Simulation summary

VTe2H (R3m) by PET-OMat-S+D3(BJ) (machine-learned potential) -> formation energy -0.30 eV/atom
Hf2FeIr2CuGa2 (P-4m2), neutral Ir vacancy (site 1 of 2), 32-atom cell by r2SCAN -> density of states within about 0.4 eV of the Fermi energy 0.487 states/eV per atom, spin polarisation near the Fermi level 8.30 %, M_tot per cell 2.96 μ_B, maximum local spin moment 1.378 μ_B
Rb(001) (I4/mmm, #139), 21.3 Å thick by WC -> surface energy γ 0.23 J m-2
SnGe3Si2N8 (R-3m, #166), antimony-for-silicon substitution, substitution level 1/4 by MACE-MPA-0 (machine-learned potential) -> ΔE_sub 4.05 eV
Ge7SSe2Te4 (Cm, #8), neutral germanium on the tellurium site (site 4 of 4), 42-atom simulation cell, with respect to the elemental phases by r2SCAN -> E_f 1.47 eV
wolframite-type MgMoO4 (P2/c, #13), bismuth-for-molybdenum substitution, substitution level 1/4 by HSE06 -> computed maximum bandgap in the neighbourhood of the Fermi energy 2.761 eV, computed energy gap between occupied and unoccupied states 0.000 eV, M_tot per cell 1 μ_B, maximum local spin moment 0.385 μ_B; vs experiment: undoped MgMoO4 (C2/m): band gap = 4.97 eV (single crystal, optical absorption edge)
RbRuF6(11-20) (R-3m, #166), 7.8 Å thick by PBEsol -> VBM depth below vacuum 7.76 eV
Au2AgSn4 (R-3m, #166), gallium-for-tin substitution (4-fold site), Ga doping level: 6.25% by r2SCAN -> density of states within about 0.4 eV of the Fermi energy 0.363 states/eV per atom
ferroelectric LiTaO3, aluminum-for-lithium substitution, substitution level 1/8 by TASK -> maximum local spin moment 0.304 μ_B
SrPt3 (R-3m), neutral Sr vacancy (20-fold site), 36-atom cell by r²SCAN+D3(BJ)-ATM -> density of states within about 0.4 eV of the Fermi energy 0.553 states/eV per atom
PtIn2 (Fm-3m) by LDA (VWN) -> density of states within about 0.4 eV of the Fermi energy 0.392 states/eV per atom
half-Heusler ScRhTe by r2SCAN -> lattice constant a 6.276 angstrom